DFT-LDA predicts that orthorhombic PVO4 in No. 63 (FM configuration) has a density of states N(E) averaged over approximately E_F ± 0.4 eV of 0.488 states/eV per atom, a spin polarisation near the Fermi level of 99.14 % and a largest atomic spin magnetic moment of 1.834 μB. Experimentally, PVO4 (Cmcm) has an ordered moment of 0.8 μB (for V, at 2 K, by neutron diffraction, on a powder).
GGA-PBEsol predicts that Co4Ga in No. 87 (ferromagnetic order) has a density of states N(E) averaged over approximately E_F ± 0.4 eV of 1.239 states/eV per atom, a spin polarisation near the Fermi level of -56.46 % and a largest atomic spin magnetic moment of 1.367 μB.
r2SCAN meta-GGA predicts that Hf6C2B in P-31m (P-31m order with 67% unlike pairs) has a density of states N(E) averaged over approximately E_F ± 0.4 eV of 0.643 states/eV per atom.
BLYP gives In3AsSb2 in No. 164 ([0001] axis strained uniaxially by -1.6%) a density of states N(E) averaged over approximately E_F ± 0.4 eV of 0.552 states/eV per atom.
HSE06 hybrid DFT predicts that TiTeSe in No. 164 has a density of states N(E) averaged over approximately E_F ± 0.4 eV of 0.270 states/eV per atom.
DFT-LDA gives Ga5AlN2As4 in Cm (-3% uniaxial strain along [001]) (remark: doubtful: the average over energy may be far from the value at the Fermi level itself, and can even change the other way) a density of states N(E) averaged over approximately E_F ± 0.4 eV of 0.041 states/eV per atom.
DFT-LDA gives ordered TaSe0.25S2.75 in No. 6 (ε_biax = +2% in the (010) plane) a density of states N(E) averaged over approximately E_F ± 0.4 eV of 0.218 states/eV per atom.
GGA-PBEsol gives Hf4Mn2Ir4NiPtAl4 in No. 121 a density of states N(E) averaged over approximately E_F ± 0.4 eV of 0.487 states/eV per atom.
r2SCAN meta-GGA gives Cr2MoVN4 in No. 187 (P-6m2 site ordering, fraction of unlike pairs = 9%) a density of states N(E) averaged over approximately E_F ± 0.4 eV of 0.557 states/eV per atom and a relative energy vs. the P-6m2 ordering with 18% heteroatomic pairs of 35.95 meV atom⁻¹.
MS-B86bl predicts that Al2IrCrO8 in No. 65 (constrained to the Sc2IrCrO8 lattice) has a density of states N(E) averaged over approximately E_F ± 0.4 eV of 0.395 states/eV per atom, a spin polarisation near the Fermi level of 13.43 % and a largest atomic spin magnetic moment of 2.234 μB.
MS-PBEl predicts that ordered Cr2FeAl0.5Ga0.5 in No. 59 (ε_biax = -1% in the (010) plane) has a density of states N(E) averaged over approximately E_F ± 0.4 eV of 0.702 states/eV per atom.
r2SCAN meta-GGA predicts that La3PtPd8 in No. 166 has a density of states N(E) averaged over approximately E_F ± 0.4 eV of 0.498 states/eV per atom, an isotropic shear modulus μ (Hill approximation) of 37.18 GPa, an E_VRH of 101.8 GPa, an elastic constant C11 of 196.4 GPa, an elastic constant C12 of 114.4 GPa and an elastic constant C13 of 86.92 GPa.
optPBE-vdW predicts that BaPdRhGe2 in No. 22 (at 0.5 gigapascals) has a density of states N(E) averaged over approximately E_F ± 0.4 eV of 0.567 states/eV per atom.
GGA-PBEsol predicts that Ni2GaSnAl in No. 10 has a density of states N(E) averaged over approximately E_F ± 0.4 eV of 0.255 states/eV per atom.
r2SCAN meta-GGA gives ScAgZn6 in No. 38 a density of states N(E) averaged over approximately E_F ± 0.4 eV of 0.381 states/eV per atom and an energy relative to the ordered P4/mmm structure of 33.66 meV atom⁻¹.
HISS predicts that Nb3Mo13 in Amm2 has a density of states N(E) averaged over approximately E_F ± 0.4 eV of 0.405 states/eV per atom.
DFT-LDA gives InBiSe2 in No. 6 a density of states N(E) averaged over approximately E_F ± 0.4 eV of 0.384 states/eV per atom.
WC gives Pd5Sn in No. 59 (constrained to the Pd5Al lattice) a density of states N(E) averaged over approximately E_F ± 0.4 eV of 0.711 states/eV per atom.
HISS gives ordered MnPt5As0.5P0.5 in No. 139 (treated as non-magnetic) a density of states N(E) averaged over approximately E_F ± 0.4 eV of 0.265 states/eV per atom and an energy difference ΔE with respect to the ferromagnetically initialised state of 4721 meV per Mn atom.
DFT-LDA gives ordered PdPtSi0.75Ge0.25 in No. 107 a density of states N(E) averaged over approximately E_F ± 0.4 eV of 0.210 states/eV per atom.
GGA-PBEsol gives γ-Ti3O5 (+3% [010]/[100] shear strain) (remark: doubtful: the average over energy may be far from the value at the Fermi level itself, and can even change the other way) a density of states N(E) averaged over approximately E_F ± 0.4 eV of 0.702 states/eV per atom.
r2SCAN meta-GGA predicts that Fe4Sb5O13 in No. 2 (constrained to the Fe4As5O13 lattice) has a density of states N(E) averaged over approximately E_F ± 0.4 eV of 0.180 states/eV per atom, a spin polarisation near the Fermi level of -99.90 % and a largest atomic spin magnetic moment of 3.990 μB.
r2SCAN meta-GGA predicts that Ti8N in No. 136 has a density of states N(E) averaged over approximately E_F ± 0.4 eV of 1.391 states/eV per atom.
GGA-PBEsol gives Mg4Au8Al3Si in No. 221 a density of states N(E) averaged over approximately E_F ± 0.4 eV of 0.297 states/eV per atom.
r2SCAN meta-GGA predicts that MgCdY6Sn4 in P4/mmm has a density of states N(E) averaged over approximately E_F ± 0.4 eV of 0.736 states/eV per atom.
GGA-PBEsol gives Li3AsSSe3 in No. 9 a density of states N(E) averaged over approximately E_F ± 0.4 eV of 0.283 states/eV per atom and a relative energy vs. the Cm ordering with 50% heteroatomic pairs of 53.12 meV atom⁻¹.
r2SCAN+rVV10 predicts that ordered VSnS3.5Se0.5 in No. 156 has a density of states N(E) averaged over approximately E_F ± 0.4 eV of 0.356 states/eV per atom, a spin polarisation near the Fermi level of 86.07 % and a largest atomic spin magnetic moment of 1.278 μB.
MS-B86bl predicts that Sr2YScAg4Zn4 in No. 12 has a density of states N(E) averaged over approximately E_F ± 0.4 eV of 0.718 states/eV per atom.
r2SCAN meta-GGA gives La6As2SbBi3 in No. 12 (ε_biax = +2% in the (010) plane) a density of states N(E) averaged over approximately E_F ± 0.4 eV of 0.141 states/eV per atom, a ΔE vs. the undeformed cell of 8.765 meV atom⁻¹ and a mean in-plane stress σ_∥ (positive = tensile) of 2.029 GPa.
r2SCAN meta-GGA gives VGe2 in Pnma a density of states N(E) averaged over approximately E_F ± 0.4 eV of 0.665 states/eV per atom.
OFR2 predicts that InSb4Te7 in No. 164 has a density of states N(E) averaged over approximately E_F ± 0.4 eV of 0.248 states/eV per atom.
HSEsol predicts that Pd8In2SnPbSb4 in No. 65 has a density of states N(E) averaged over approximately E_F ± 0.4 eV of 0.379 states/eV per atom.